HSE06 hybrid DFT run on Te2O5 (P21) finished: volume = 14 Å³ per atom [lab value: volume = 13.85 Å³/atom (diffraction)]
r2SCAN+rVV10 run on InAsSe3 (Pnma) finished: volume = 27 Å³ per atom
DFT (PBEsol) run on ZrNbGe (I4/mmm) finished: volume = 18 Å³ per atom
r2SCAN+rVV10 run on CuPtSbS3 (P212121) finished: volume = 19 Å³ per atom